Computed values

| Compound | Symmetry | System | Functional | Remark | Theoretical VBM–CBM gap [eV] | experiment |
|---|---|---|---|---|---|---|
| SrLu₂S₂H₄ | #139 | - | r²SCAN0 | - | 2.09 | - |
| P2Te | P21/m | - | BEEF-vdW | - | 0.00 | - |
| BaNiZnF6 | P312 | - | M05-2X | - | 10.82 | - |
| PdPtGe | #129 | - | SCAN | - | 0.00 | - |
| ordered In₀.₄Ga₀.₄Al₀.₂As | #119 | +1.6% biaxial strain in the (001) plane | HSE06 | - | 0.99 | - |
| MoNi2Al | P4/mmm | on the lattice of MoRu2Al | r²SCAN+rVV10 | - | 0.00 | - |
| rock-salt MgSe | Fm-3m | +3% biaxial strain in the (110) plane | HSE06 | - | 2.36 | unstrained MgSe (zincblende, F-43m): band gap 4.0 eV |
| Si4Ge3Sn | Cm | - | SCAN+rVV10 | - | 0.00 | - |
| La₇Al | #225 | - | HSE06 | - | 0.00 | - |
| LiZrRhSn | #216 | - | SG4 | - | 1.36 | - |
| ordered In₀.₅GaAl₀.₅O₃ | #148 | - | LDA | - | 2.77 | - |
| YAu₅ | #216 | - | WC | - | 0.00 | - |
| BaLaAuS3 | Cmcm | on the lattice of BaLaAgS3 | LDA | - | 1.60 | - |
| Zr₆NiInGa | #174 | - | HSE06 | - | 0.00 | - |
| ZrV₃C₂N₂ | #47 | - | HSE06 | - | 0.00 | - |
| B2PSb | R3m | +1% uniaxial strain along [11-20] | LAK | - | 0.61 | - |
| Ti₂AgPdGa₂ | #187 | - | HSE06 | - | 0.00 | - |
| ZrVB₄ | #191 | 2 + 2 superlattice | PBEsol+DMFT | - | 0.00 | - |
| Be₆Te₅O | #157 | - | DD-PBE0 | - | 2.05 | - |
| K2Mg2Si2O7 | P-31m | - | TM | - | 5.26 | - |
| ordered Cd₀.₄Hg₀.₆S₀.₆Se₀.₄ | #44 | - | HSE12s | - | 0.83 | - |
| GeAs₂Te₄ | #166 | - | GW (G0W0@r²SCAN) | doubtful | 0.42 | - |
| Pt2NiZn | Cmmm | - | HSE06 | - | 0.00 | - |
| CdHgS2 | R3m | - | HISS | - | 1.46 | - |
| KGaSSe | #160 | on the lattice of TlGaSSe | HSE06+D3(BJ) | - | 0.00 | - |
| GeSi₅ | #44 | +3% uniaxial strain along [001] | PBEsol | - | 0.26 | - |
| ScZn₂ | #189 | - | SCAN+rVV10 | doubtful: the cell isn't fully relaxed | 0.00 | - |
| ZrIrZnIn | F-43m | +2% uniaxial strain along [110] | AM05 | - | 0.00 | - |
| PtMn | #123 | +0.75% biaxial strain in the (110) plane | PBEsol+SOC | - | 0.00 | unstrained PtMn (P4/mmm): band gap 0 eV (metallic, no gap) |
| rock-salt TaC | Fm-3m | +1.6% biaxial strain in the (110) plane, other dimensions held | HSE06 | - | 0.00 | - |
| ordered Ti₃ZnAl₁.₅In₀.₅ | #107 | - | HSE12s | - | 0.00 | - |
| IrSbP | #14 | -1.5% biaxial strain in the (001) plane | HSE06 | - | 1.35 | - |